Simulation summary

When a neutral hydrogen interstitial in BeO (beryllium oxide) [P63/m] (36-atom cell) is calculated with HSE06, the computed largest energy gap near the Fermi level is 5.125 eV, the computed gap between the highest occupied and lowest unoccupied levels is 5.125 eV, the net spin magnetization integrated over the cell is 1 μ_B and the largest local magnetic moment (spin contribution) is 0.379 μ_B. Experiment gives undoped BeO (wurtzite, P63mc) a band gap of 10.6 eV.
We ran r2SCAN+rVV10 on the Ga2V2O7(010) surface [C2/m] (4.3 Å film) and found that its largest local magnetic moment (spin contribution) is 0.824 μ_B.
When the (11-20) surface of Ba2Pt2Al [R-3m] (8.7 Å film) is calculated with HISS (remark: doubtful: it includes the strain energy of another functional's geometry), the specific surface energy is 0.61 J m-2.
When the Cu2ZrSSeTe(001) surface [C2/m] (14.0 Å film) is calculated with PBEsol, the specific surface energy is 0.43 J m-2.
We ran r2SCAN on a neutral O vacancy (site 1 of 3) in Ba3LaTi4O12 [P4/mmm] (40-atom cell, from the pure elements) (remark: doubtful: it includes the strain energy of another functional's geometry) and found that its defect formation energy is 6.33 eV.
We ran r2SCAN on a niobium-for-tungsten substitution in CrWN2 [Cm] (1 in 8) (remark: doubtful: it includes the strain energy of another functional's geometry) and found that its substitution energy is -2.38 eV.
We ran mBEEF on the Ir2Si(311) surface [Fm-3m] (11.8 Å film) and found that its DOS near E_F (about ±0.2 eV) is 0.850 states/eV per atom.
When a neutral zinc vacancy (site 1 of 3) in HgZn2S3 [Pmm2] (48-atom cell) is calculated with WC, the computed largest energy gap near the Fermi level is 1.038 eV and the computed gap between the highest occupied and lowest unoccupied levels is 0.000 eV.
We ran HSE03 on the (100) surface of YNiGe2 [Cmcm] (8.1 Å film) (remark: doubtful: it includes the strain energy of another functional's geometry) and found that its specific surface energy is 1.34 J m-2.
When a neutral carbon interstitial in Zr3Ir2RhAl3 [P31m] (27-atom cell, from the pure elements) is calculated with LDA (remark: doubtful: it includes the strain energy of another functional's geometry), the defect formation energy is 0.79 eV.
When the VNi5(110) surface [C2/m] (9.4 Å film) is calculated with PBEsol, the electron work function is 4.91 eV.
We ran r2SCAN on the (11-20) surface of In4P3As [R3m] (4.2 Å film) and found that its specific surface energy is 0.55 J m-2.
We ran AM05 on a nitrogen-for-carbon substitution (site 2 of 2) in HfNb4C3 [P63/mmc] (16.7% N) and found that its DOS near E_F (about ±0.4 eV) is 0.615 states/eV per atom.
We ran r2SCAN on neutral antisite aluminum on the yttrium sublattice (next to 5 Al, 6 Y and 4 Zn) in Y3Zn2Al3 [Cmcm] (48-atom cell) and found that its average nearest-neighbor outward relaxation at the defect site is -0.025 angstrom and its largest displacement of a host atom is 0.148 angstrom.
When a (110) surface slab of Ce4N2Se3 (about 8 Å thick) is calculated with PBEsol, the electron work function is 3.10 eV.
When a neutral oxygen vacancy (next to 2 Ti and 1 Zr) in ZrTiO4 (zirconium titanate) [I41md] (36-atom cell, from the pure elements) is calculated with HSE06 (remark: doubtful: it includes the strain energy of another functional's geometry), the defect formation energy is 5.92 eV.
We ran LDA on the VMnRuCo(110) surface [F-43m] (6.2 Å film) (remark: doubtful) and found that its net magnetic moment μ is 0.96 μ_B/atom.
When a (100) surface slab of IrB (iridium monoboride) (about 8 Å thick, with Pt for the outermost Ir) is calculated with TM, the DOS near E_F (about ±0.2 eV) is 0.349 states/eV per atom.
When a copper-for-cobalt substitution in natrochalcite-type NaH3Co2Mo2O10 (1 in 4) is calculated with optPBE-vdW (remark: doubtful: it includes the strain energy of another functional's geometry), the substitution energy is 0.41 eV.
When RbKLiAs [P21/m] is calculated with HSEsol, the computed band gap is 1.31 eV.
When Cd5ZnTe6 [Pm] is calculated with LMBJ, the computed largest energy gap near the Fermi level is 1.755 eV and the computed gap between the highest occupied and lowest unoccupied levels is 1.755 eV.
We ran PBEsol on the (001) surface of SrZnF4 [I41/a] (8.7 Å film) and found that its specific surface energy is 0.45 J m-2.
We ran LDA on the Al2PAs(100) surface [Pca21] (3.4 Å film) (remark: doubtful: it includes the strain energy of another functional's geometry) and found that its specific surface energy is 0.61 J m-2.
We ran PBEsol on the Ru2CoAl3(101) surface [P4/mmm] (13.9 Å film) and found that its DOS near E_F (about ±0.2 eV) is 0.800 states/eV per atom.